Simulation summary

Sc₃Au₂Ga₄ (C2/m), (0 0 1) facet, 14.6 Å thick layer by SG4 -> calculated bandgap energy 0.00 eV
YTi₂Rh₂ (I4/mmm) by r²SCAN+SOC -> calculated bandgap energy 0.00 eV
MgCdZn₂S₄ (Cm) by HSE06 -> calculated bandgap energy 2.85 eV
MgSc3In2, (110) film, about 8 Å thick, with Tl for the outermost In by HSEsol -> calculated bandgap energy 0.00 eV
PdPb₂ (I4/mcm), (1 0 0) facet, 10.3 Å thick layer by HSE06 -> calculated bandgap energy 0.00 eV; vs observed: bulk PdPb2 (I4/mcm): band gap = 0 eV (a metal, no gap)
NbZnGa (P4/nmm), (1 0 0) facet, 3.7 Å thick layer by HSE06 -> calculated bandgap energy 0.00 eV
CsHgBiF6 (P312), (11-20) surface, 12.5 Å film by PBEsol -> calculated bandgap energy 3.42 eV
Pd2Al, (001) film, about 15 Å thick, with Ag for the outermost Pd by LDA (VWN) -> calculated bandgap energy 0.00 eV
Ir₂ZnGa (P4/mmm), (1 1 0) facet, 10.6 Å thick layer by HSE06 -> calculated bandgap energy 0.00 eV
RhMnSe4 (P2/m) by MS0 -> calculated bandgap energy 0.00 eV
YAu₃Ga₂ (C2/m) by WC -> calculated bandgap energy 0.00 eV
hexagonal barium bromide (P6̄2m), (101̄0) facet, 21.9 Å thick layer by r2SCAN -> calculated bandgap energy 4.46 eV
Zr3Nb2N5 (C2/m), (110) surface, 12.0 Å film by HSE06 -> calculated bandgap energy 0.00 eV
In4GaAs2Sb3 (I-4m2) by HSE06 -> calculated bandgap energy 0.20 eV
RbCa₂Cl₅ (Immm), (1 0 0) facet, 6.3 Å thick layer by HSE12 -> calculated bandgap energy 5.55 eV
ScNi₂Zn (P4/mmm), (1 1 0) facet, 8.8 Å thick layer by HSE06 -> calculated bandgap energy 0.00 eV
Sn₄GeTe₅ (I4), (1 1 0) facet, 13.9 Å thick layer by HSEsol (remark: doubtful: the k-mesh, or the interpolation on it, may be too coarse) -> calculated bandgap energy 1.20 eV
SrZn₂Ge₂ (P4/nmm), (1 0 0) facet, 8.7 Å thick layer by HSE12s -> calculated bandgap energy 0.00 eV; vs observed: bulk SrZn2Ge2 (I4/mmm): band gap = 0 eV (metallic, no gap)
Y2Ni3 (Cmce) by HSE12s -> calculated bandgap energy 0.00 eV
BaSrUCoO₆ (F4̄3m) by HSE06 (remark: doubtful) -> calculated bandgap energy 0.00 eV
Hf₃PtS₄Te₄ (P2/m) by HSE03 -> calculated bandgap energy 0.00 eV
Pt₇Pd₂ (P3̄1m) by r²SCAN+rVV10 -> calculated bandgap energy 0.00 eV
Co2PtCu2 (Immm), (110) surface, 8.4 Å film by r2SCAN -> calculated bandgap energy 0.00 eV
CdZn₂O₃ (Cc), (0 1 0) facet, 15.1 Å thick layer by HSE06 -> calculated bandgap energy 1.94 eV